Benchmark for CdZn(SeCN)4 (I-4)

Density. Calculations give 3.21 g/cm³ with DFT-r2SCAN. Experiment gives 3.338 g/cm³ (tetragonal, single crystal, X-ray density).

Volume. Calculations give 22.07 Å³/atom with DFT-r2SCAN. Experiment gives 21.24 Å³/atom (291 K, diffraction).